1. triple perovskite Sr3NiTa2O9: r2SCAN+U largest atomic moment 1.72 μB, magnetisation 0.00 T, lead of parallel spins over the best other order -1 meV per magnetic atom
2. cubic LiMgPdSb in F-43m: DFT-PBE density 6.10 g/cm³, energy above competing phases 68 meV/atom, cohesive energy 2.95 eV/atom, states at Fermi level 0.14 per eV per atom
3. CuBS2 in I-42d: an optimally tuned hybrid with spin-orbit coupling calculated band gap 2.9 eV; vs lab value: band gap = 3.61 eV (powder, UV-Vis diffuse reflectance)
4. monoclinic MnSiO3 in Cc: DFT (r2SCAN) largest atomic moment 3.98 μB, magnetisation 0.00 T, lead of parallel spins over the best other order -48 meV per magnetic atom
5. orthorhombic CsAuO2 in Cmcm: DFT (r2SCAN) density 6.12 g/cm³, energy above competing phases 25 meV/atom, cohesive energy 3.29 eV/atom
6. Ba9Sr11O20 in P4/mmm, start: r²SCAN: GW (G₀W₀@r2SCAN) calculated band gap 3.7 eV
7. cubic LuCo4In in F-43m, double counting: fixed, kelvin: 600: PBEsol+DMFT at 600 K with a fixed double counting magnetic ions' share of the states at the poorer edge of the gap by DMFT, taken as 0 if there is no gap or a wide band sets it 0.0 %, mean lasting moment of the Co atoms by DMFT 0.7 μB
8. cubic Cs2NaTiBr6 in Fm-3m: r2SCAN+rVV10 largest atomic moment 0.85 μB, magnetisation 0.00 T, lead of parallel spins over the best other order -1 meV per magnetic atom
9. perovskite RbPdF3: DFT-PBEsol electronic permittivity 23.26, lowest optical vibration at Γ 80 cm⁻¹, highest vibration at Γ, with the longitudinal shift 450 cm⁻¹
10. cubic perovskite CsSrCl3: DFT (r2SCAN) calculated band gap 5.8 eV
11. monoclinic In2HfCl6 in P21/c: hybrid DFT (HSE06) calculated band gap 3.9 eV
12. Cu2MnF6 in P21/c: DFT (r2SCAN) net magnetic moment 0.3 μB/atom
13. monoclinic NaAg2SbS3 in Cc: r2SCAN+rVV10 formation energy -0.4 eV/atom
14. Cs3NiO2(O2)2 in C2/c: r2SCAN+U volume 23 Å³/atom
15. orthorhombic RbBe2CN3 in Amm2: r2SCAN+rVV10 volume 14 Å³/atom
16. monoclinic CoBr2·2H2O in C2/m: r2SCAN+U+rVV10 gain of a spin spiral over the lowest collinear order 0.2 meV per magnetic atom, period of the spin spiral 23 Å, angle from collinear of the spiral's nearest spins that turn 33 °, twist of the spin spiral 157 ° per nm